DFT results

Calculations on the (010) surface of MgZn2Te3 [Cc] with r²SCAN (remark: on (010), next to Te and Zn) yield a barrier to splitting adsorbed H2 in r2SCAN of 1.38 eV, a barrier to splitting gaseous H2 in r2SCAN of 1.281 eV, an energy of H2's fragments side by side in r2SCAN of 1.15 eV and a transition-state energy for splitting H2 in r2SCAN of 1.28 eV.

Calculations on Na15Ba12WAs16 [P1] with r2SCAN+rVV10 yield a volume of 28.4 Å³/atom.

Calculations on LiHfON [P4/mmm] with r2SCAN+rVV10 (remark: no self-trapped carrier was found) yield a hole self-trapping energy of 0.00 eV.

With r2SCAN+rVV10, we obtain for the (101) face of ZnAl2S4 [I-4] (remark: may be polar) a surface energy of 0.79 J/m2.

With r2SCANh, we obtain for Zn15Si17As16P16 [C2] (nonmagnetic calculation) a calculated band gap of 0.66 eV.

Calculations on Zn8Ge3Si4CP16 [I-4] with r2SCANh yield a formation energy of -0.27 eV/atom.

With r2SCAN+rVV10, we obtain for berlinite (AlPO4) a volume of 12.5 Å³/atom. Experiment gives it a volume of 12.86 Å³/atom (diffraction).

Calculations on the (0001) surface of La3RhO6 [R-3] with r²SCAN yield a surface energy of 1.04 J/m2.

Calculations on the point defect B_i in Ti3SiN [Cmcm] with r²SCAN yield a binding energy of one added B atom of -1.45 eV, a volume that one added B atom takes up of 8.8 Å³ and a change of the cell's net moment with one B atom added of 0.00 μB.

Calculations on Bi8Ge7TcTe20 [P1] with r2SCAN+rVV10 yield a density of 7.18 g/cm³, an energy above competing phases of 93 meV/atom and a cohesive energy of 3.05 eV/atom.

Calculations on Ca7MgPt24O48 [Cmmm] with r²SCAN (remark: without LO-TO splitting) yield a highest zone-center phonon frequency of 728 cm-1.

With r²SCAN, we obtain for Fe3Co4Ge [P4/mmm] an elongation of the equilibrium shape of 1, a flatness of the equilibrium shape of 1.01, a mean surface energy of the equilibrium shape of 2.41 J/m², a formation energy of a 5 nm particle of 0.014 eV per atom and a sphericity of the equilibrium shape of 0.95.